Calculated properties

With DD-r2SCANH, we obtain for hexagonal zinc thioindate [P-3m1, No. 164] a calculated largest energy gap near the Fermi level of 1.471 eV and a calculated HOMO-LUMO energy gap ΔE_HL of 1.471 eV. Experimentally, ZnIn2S4 (phase not stated) has a band gap of 2.6 eV (single crystal, photoelectric measurements).

With hybrid DFT (HSE06), we obtain for In4AlBP4As2 [P1, No. 1] a density of 4.724 g/cc, a mean distance to the closest neighbouring atom of 2.286 Å, an a of 6.920 Å, a b of 6.925 Å, a unit-cell edge length c of 6.925 Å and a mean bond length at the B site for 4-fold coordination of 2.079 Å.

Calculations on FeBi2F8 [C2/m, No. 12] with revPBE0 yield a largest single-site spin moment (m_max) of 3.744 μ_B.

With mBEEF, we obtain for a neutral lithium interstitial defect (Li_i) in In6AlP6As [R3m, No. 160] (42-atom supercell, elemental reference states) (remark: doubtful: it includes the strain energy of another functional's geometry) an E_f of 0.30 eV.

Calculations on a free-standing 2D crystal of HRhS2 [Pmn21, No. 31] (2-layer slab) with DFT (LDA) (remark: doubtful) yield a hole effective mass m_h* harmonically averaged over directions of 1.102 m_0.

Calculations on Ge substituting for Al in AgAl4 [C2/m] (1 in 24) with r2SCAN+rVV10+SOC yield a substitution energy of 0.53 eV.

Calculations on a neutral fluorine-site vacancy (VF) (next to 1 Ca, 8 F, 1 Na and 2 Y) in NaCaYF6 [P3, No. 143] (27-atom supercell, elemental reference states) with AM05 (remark: doubtful: it includes the strain energy of another functional's geometry) yield an E_f of 6.68 eV.

Calculations on a gallium-for-platinum substitution (GaPt) in PdPtSn [P-62m, No. 189] (1/9 substitution) with r2SCAN+rVV10 yield a DOS within ~0.4 eV of E_F of 0.260 states/eV per atom.

Calculations on a strontium-for-tungsten substitution (SrW) in orthorhombic tungsten diphosphide (1/12 substitution) with r2SCAN+SOC (remark: doubtful: it includes the strain energy of another functional's geometry) yield a substitution energy of 3.01 eV.

With hybrid DFT (HSE06), we obtain for the (100) face of Cs2MgI4 [I4/mmm, No. 139] (d_slab = 5.8 Å) an IP of 5.91 eV.

With DFT-PBEsol, we obtain for a neutral rhodium-site vacancy (VRh) in CrFe4Rh [F-43m, No. 216] (24-atom supercell, elemental reference states) (remark: doubtful) an E_f of 3.38 eV.

With hybrid DFT (HSE06), we obtain for the (100) face of Li2AcBS4 [I-42m, No. 121] (d_slab = 12.6 Å) a mean distance to the closest neighbouring atom of 2.186 Å, a vertical distance between the film's topmost and bottommost nuclei of 12.02 Å and a shortest interatomic contact of 1.920 Å.

Calculations on a slab cut parallel to the (100) plane of NbPt (thickness ≈ 9 Å) with SCAN+rVV10 yield a WF of 4.91 eV.

Calculations on W3SnS4Se4 [Pm, No. 6] with OFR2 yield a DOS within ~0.4 eV of E_F of 0.223 states/eV per atom.

Calculations on a slab cut parallel to the (100) plane of MgScHf (thickness ≈ 8 Å) with DFT-PBEsol yield a DOS within ~0.2 eV of E_F of 1.254 states/eV per atom.

Calculations on LuTlPo2 [R-3m, No. 166] with DFT-PBEsol yield an atomic volume of 34.2 Å³/atom.

With r2SCAN+D3(BJ), we obtain for BaHgSe2 [Pmc21] a calculated largest energy gap near the Fermi level of 1.195 eV and a calculated HOMO-LUMO energy gap ΔE_HL of 1.195 eV. In the lab, it shows a band gap of 1.56 eV (optical diffuse reflectance spectroscopy).

Calculations on V3GaC [Cmcm] with DFT (r2SCAN) yield a DOS within ~0.4 eV of E_F of 0.641 states/eV per atom.

Calculations on a mercury-for-aluminum substitution (HgAl) in sodalite-type Cd4Al6O12Te (1/12 substitution) with DFT (r2SCAN) yield a net spin magnetization integrated over the cell of 1 μ_B and a largest single-site spin moment (m_max) of 0.220 μ_B.

With DFT-PBEsol, we obtain for the (111) face of Sc6Si2C [Fm-3m, No. 225] (d_slab = 5.0 Å) a calculated E_g of 0.00 eV.

With DFT-PBEsol, we obtain for a neutral cobalt-site vacancy (VCo) in HfCoGe [P4/nmm, No. 129] (periodic cell with 24 atoms) a DOS within ~0.4 eV of E_F of 0.695 states/eV per atom.

With hybrid DFT (HSE06), we obtain for Ca substituting for Sn in Ti3Sn [Pm-3m] (1 in 8) a substitution energy of 4.10 eV.

Calculations on Pt4Ni4Ga [I4/mmm, No. 139] with DFT-PBEsol yield an atomic volume of 12.8 Å³/atom.

With DD-r2SCANH, we obtain for ZnSnPAs [I212121, No. 24] a calculated largest energy gap near the Fermi level of 1.134 eV and a calculated HOMO-LUMO energy gap ΔE_HL of 1.134 eV.

Calculations on the (11-20) surface of Ru [R-3m] (6.7 Å film) with MACE-MPA-0 (machine-learned potential) yield a specific surface energy of 3.03 J/m².

With r2SCAN+SOC, we obtain for a vanadium-for-hafnium substitution (6-fold site) in Hf3Co4Ge2Si2 [C2/m, No. 12] (1/9 substitution) a DOS within ~0.4 eV of E_F of 0.611 states/eV per atom.

Calculations on the (001) face of Ta2Cr [I4/mmm, No. 139] (d_slab = 19.3 Å) with HISS (remark: doubtful: it includes the strain energy of another functional's geometry) yield a specific surface energy of 2.50 J/m².

With hybrid DFT (HSE06), we obtain for an iridium-for-cobalt substitution (IrCo) in CoNi3Ge2Si2 [Amm2, No. 38] (1/4 substitution) a substitution energy of -0.87 eV.

Calculations on Ti5Cu3 [Im-3m, No. 229] with WC (remark: doubtful: the average over energy may be far from the value at the Fermi level itself, and can even change the other way) yield a DOS within ~0.4 eV of E_F of 1.545 states/eV per atom.

With BEEF-vdW, we obtain for the (010) face of Rh5Cu [C2/m, No. 12] (d_slab = 7.5 Å) a WF of 5.27 eV.

Calculations on a neutral hafnium-site vacancy (VHf) (site 1 of 2) in MgHf4S8 [C2/m, No. 12] (26-atom supercell, elemental reference states) with DFT-PBEsol yield an E_f of 4.07 eV.

With DFT-PBEsol, we obtain for ordered In0.2Al0.6Ga0.2Sb [Cm, No. 8] (remark: doubtful) an electron effective mass of 0.05 m_0.